Computed values

Compound; Space group; Method; Remark; Theoretical E_gap [eV]; measured
Rb4BiSbCl12; R-3m; r2SCAN+rVV10; -; 0.3; -
Cs3Ru2Cl9; R3m; r2SCAN+rVV10; -; 0.6; -
LuSBr; Pmmn; PBE; -; 2.9; -
mercuric silicofluoride; R-3; HSE06; -; 5.2; -
T′-praseodymium cuprate; -; HSE06; 4f levels left out; 2.2; -
Li3FeSiO5; C2; PBE+U; -; 2.3; -
WO2; Pbcn; r²SCAN; -; 0.0; -
CuBS2; C222; r²SCAN; -; 1.9; CuBS2 (I-42d): optical gap = 3.61 eV (at an unstated temperature, by diffuse reflectance, on a powder)
YbHf2O4S; Cmcm; r²SCAN; -; 0.3; -
NaLiSnTe2; P4/nmm; HSE06; -; 1.0; -
LaCuS2; P21/c; HSE06; -; 2.2; -
MnV3O(OH)10·H2O; Pc; r2SCAN+U+rVV10; -; 1.2; -
scheelite-type potassium tetraoxorhenate(VII); -; r²SCAN; -; 4.6; -
Zn2P2S6; C2/m; HSE06; -; 3.2; band gap = 3.4 eV
Zr3N2S2Cl2; P-3m1; HSE06; -; 1.9; -
(C4H8S2)(Br2); C2/m; DD-r2SCANH with spin-orbit coupling; -; 3.2; -